Computed values

[SevenNet-0 (machine-learned potential)] ZrTiPd2 (space group P4/mmm), -0.5% biaxial strain in the (001) plane: atomic volume = 18 A^3/atom
[SevenNet-0 (machine-learned potential)] ZnIn₄P₄O (space group #160): atomic volume = 24 A^3/atom
[DFT-HSE06] ordered Mg₀.₂₅Zn₀.₇₅Se (space group #215): atomic volume = 24 A^3/atom
[SevenNet-l3i5 (machine-learned potential)] LiGaCl4 (space group I-4), at 0.5 GPa: atomic volume = 28 A^3/atom
[PET-MAD-S 1.6 (machine-learned potential)] VHfCN (space group #160), +0.75% strain applied along the [11̄00] axis: atomic volume = 10 A^3/atom
[PET-OMat-S (machine-learned potential)] intermetallic Fe₂Pt (space group #12), at p = 3 GPa: atomic volume = 13 A^3/atom
[SevenNet-l3i5 (machine-learned potential)] intermetallic FeCu₂ (space group #11) (remark: not the ground state): atomic volume = 12 A^3/atom
[GFN1-xTB (tight binding)] intermetallic Pd₇Cd (space group #225): atomic volume = 16 A^3/atom
[r2SCAN+D3(BJ)] C₈H₆N₂O₂S₄ (space group #2), at p = 2 GPa: atomic volume = 11 A^3/atom; vs measured: C8H6N2O2S4 (P-1) at ambient pressure: volume = 12.81 Å³/atom (298 K, diffraction)
[PET-OMat-S (machine-learned potential)] yttrium scandium antimonide Y₅ScSb₆ (space group #12), biaxial ε∥ = -0.75%, (001) plane: atomic volume = 29 A^3/atom
[DFT-r2SCAN] sodium copper chloride Na₂CuCl₃ (space group #139): atomic volume = 20 A^3/atom
[DFT-r2SCAN] Z-phase NbCrN, +0.5% strain applied along the [110] axis: atomic volume = 11 A^3/atom; vs measured: unstrained NbCrN (P4/nmm): volume = 11.36 Å³/atom (diffraction)
[DFT (LDA)] Cs2TiF2I4 (space group C2/m): atomic volume = 34 A^3/atom
[BLYP+U] NaCdF3 (space group R3c): atomic volume = 15 A^3/atom
[PET-OMat-S (machine-learned potential)] H₄CrNBr₃ (space group #173): atomic volume = 18 A^3/atom
[DFT-r2SCAN] ScAl5B2N8 (space group P3m1): atomic volume = 10 A^3/atom